DFT results

Q: What does PBEsol give for monoclinic Au₂Rb₂I₅Cl (space group Cm) (-3% biaxial strain parallel to (100), zero out-of-plane strain)?
A: The strain energy is 11.59 meV atom⁻¹ and the average in-plane normal stress (+ tensile, − compressive) is -1.814 GPa.

Task: estimate the PBEsol result for rhombohedral Ag₃La (space group R3̄m) (under an applied pressure of 12 GPa).
Answer: electronic DOS in a window of about ±0.4 eV centered on the Fermi energy 0.650 states/eV per atom

Task: estimate the PBE result for cubic perovskite lanthanum aluminium oxide (ε_biax = +4.5% in the (111) plane).
Answer: unit-cell edge length a 3.911 Å, mass density 5.952 g/cm^3, mean nearest-neighbour distance 2.106 Å, d_min(O–first shell) 1.956 Å, maximum first-shell bond length around oxygen 1.956 Å and lattice strain Δd/d_0 of the (111) planes -1.927 %
In experiments on unstrained LaAlO3 (cubic perovskite, Pm-3m), a = 3.791 Å. In experiments on unstrained LaAlO3 (pseudocubic perovskite, R-3c), the density is 6.51 g/cm³ (single crystal, 298 K).

Task: estimate the GW (G0W0 from PBE) result for hexagonal aluminium nitride (space group P6₃/mmc) (NiAs-type before relaxation).
Answer: calculated E_g (direct) 6.555 eV
When AlN (F-43m) is measured, the smallest direct gap is 5.93 eV (film, spectroscopic ellipsometry).